Computed values

HSEsol gives In₂₃BeAg₇MgAs₁₆Se₁₆ in P1 a calculated bandgap energy of 0.55 eV.
r2SCAN meta-GGA predicts that Pb₂Pt₆Si in P-62m has a calculated bandgap energy of 0.00 eV.
r²SCAN+rVV10 predicts that Ga₃In₈Ni₉Rb₂ in R-3m has a calculated bandgap energy of 0.00 eV.
r2SCAN meta-GGA predicts that Li7GaNb8O16 in P-3m1 has a calculated bandgap energy of 1.42 eV.
r2SCAN meta-GGA predicts that Tl2Hf7N6 in P-3m1 has a calculated bandgap energy of 0.00 eV.
HSE06 hybrid DFT predicts that RhNbO4 in P-421m has a calculated bandgap energy of 2.80 eV.
HSE06 hybrid DFT gives Bi2O3 in P-421c a calculated bandgap energy of 2.54 eV. In experiments on it, the optical gap is 2.27 eV (from a Tauc plot for an indirect gap, at an unstated temperature, by diffuse reflectance, on a powder).
HSE06 hybrid DFT gives Ga₂ZnMgS₅ in P3m1 a calculated bandgap energy of 0.36 eV.